orthorhombic palladium diselenide
functional: PBEsol
V/N: 19.4 Å³ per atom
lab value: volume 21.20 Å³/atom (diffraction)

D022 niobium trialuminide
functional: r2SCAN+rVV10
V/N: 15.7 Å³ per atom

V2Ba2Te2O11 (P21/m)
functional: r2SCAN0
V/N: 16.1 Å³ per atom
lab value: volume 16.18 Å³/atom (293 K, diffraction)

HgCs2Se2 (Pbam)
functional: BEEF-vdW
V/N: 45.1 Å³ per atom
lab value: volume 39.83 Å³/atom (100 K, diffraction)

apatite pentacalcium fluoride triphosphate
functional: HSEsol
V/N: 12.2 Å³ per atom
lab value: volume 12.47 Å³/atom (diffraction)

HgBaS2 (Pmc21)
functional: revPBE
V/N: 30.1 Å³ per atom
lab value: volume 27.86 Å³/atom (296 K, diffraction)

TlSe-type thallium monosulfide
functional: HSE06
V/N: 27.1 Å³ per atom
lab value: volume 25.76 Å³/atom (diffraction)

cobalt thiophosphate (C2/m)
functional: PBE+U
V/N: 22.8 Å³ per atom